Within r2SCAN meta-GGA, CsRb2OsO4 in I-4m2, tetragonal is found to have a dE_g/dP of -14.5 meV/GPa, a theoretical ∂E_g/∂(ln V) of 0.47 eV, a theoretical logarithmic volume derivative of the minimum direct bandgap of 0.47 eV, a log-log slope of magnetic moment versus volume of 0.12 and a bulk modulus of 32.3 GPa.
Within r2SCAN meta-GGA, CaZrO3 in R-3c is found to have a dE_g/dP of 3.8 meV/GPa, a theoretical ∂E_g/∂(ln V) of -0.62 eV, a theoretical logarithmic volume derivative of the minimum direct bandgap of -0.62 eV and a bulk modulus of 164 GPa. In experiments on CaZrO3 (Pnma), the bulk modulus is 154 GPa (high-pressure diffraction).
BaLa2O4 in Cmcm, orthorhombic was studied in r2SCAN meta-GGA, where its dE_g/dP equals -34.1 meV/GPa, its theoretical ∂E_g/∂(ln V) equals 3.36 eV, its theoretical logarithmic volume derivative of the minimum direct bandgap equals 2.90 eV and its bulk modulus equals 98.4 GPa.
TaNS in R-3m, rhombohedral was studied in r2SCAN+rVV10, where its dE_g/dP equals -12.7 meV/GPa, its theoretical ∂E_g/∂(ln V) equals 0.62 eV, its theoretical logarithmic volume derivative of the minimum direct bandgap equals 0.63 eV and its bulk modulus equals 48.7 GPa.
Dy2OSeF2 in P63/m was studied in r2SCAN meta-GGA (remark: 4f levels left out), where its dE_g/dP equals -5.4 meV/GPa, its theoretical ∂E_g/∂(ln V) equals 0.54 eV, its theoretical logarithmic volume derivative of the minimum direct bandgap equals 0.62 eV and its bulk modulus equals 100 GPa.
Na2CuP4O12 in C2/c, monoclinic was studied in r2SCAN meta-GGA, where its dE_g/dP equals 11.0 meV/GPa, its theoretical ∂E_g/∂(ln V) equals -0.43 eV, its theoretical logarithmic volume derivative of the minimum direct bandgap equals -0.43 eV, its log-log slope of magnetic moment versus volume equals 0.02 and its bulk modulus equals 39.2 GPa.
Within r2SCAN meta-GGA, Rb2ZnF6 in Fm-3m, cubic is found to have a dE_g/dP of -19.2 meV/GPa, a theoretical ∂E_g/∂(ln V) of 0.40 eV, a theoretical logarithmic volume derivative of the minimum direct bandgap of 0.19 eV, a log-log slope of magnetic moment versus volume of 0.07 and a bulk modulus of 20.8 GPa.
Within r2SCAN+rVV10, greenockite (CdS) is found to have a dE_g/dP of 38.0 meV/GPa, a theoretical ∂E_g/∂(ln V) of -2.39 eV, a theoretical logarithmic volume derivative of the minimum direct bandgap of -2.39 eV and a bulk modulus of 63.0 GPa. Experimentally, CdS (P63mc) has a pressure slope of the gap of 45 meV/GPa (wurtzite, direct gap) and a bulk modulus of 62.7 GPa (wurtzite).
Within r2SCAN+rVV10, C12H8CdN10S2 in Aea2, orthorhombic is found to have a dE_g/dP of -180 meV/GPa, a theoretical ∂E_g/∂(ln V) of 2.50 eV, a theoretical logarithmic volume derivative of the minimum direct bandgap of 2.08 eV and a bulk modulus of 13.9 GPa.
Within r2SCAN meta-GGA, Hf2RuPdBi2 in I-42d is found to have a dE_g/dP of 59.3 meV/GPa, a theoretical ∂E_g/∂(ln V) of -7.70 eV, a theoretical logarithmic volume derivative of the minimum direct bandgap of -7.70 eV and a bulk modulus of 130 GPa.
Na4FeO4 in P-1, triclinic was studied in r2SCAN+U, where its dE_g/dP equals 35.7 meV/GPa, its theoretical ∂E_g/∂(ln V) equals -2.04 eV, its theoretical logarithmic volume derivative of the minimum direct bandgap equals -2.02 eV, its log-log slope of magnetic moment versus volume equals 0.10 and its bulk modulus equals 57.1 GPa.
Sr3Al3N5 in P-1, triclinic was studied in r2SCAN meta-GGA, where its dE_g/dP equals 47.4 meV/GPa, its theoretical ∂E_g/∂(ln V) equals -5.31 eV, its theoretical logarithmic volume derivative of the minimum direct bandgap equals -5.73 eV and its bulk modulus equals 112 GPa.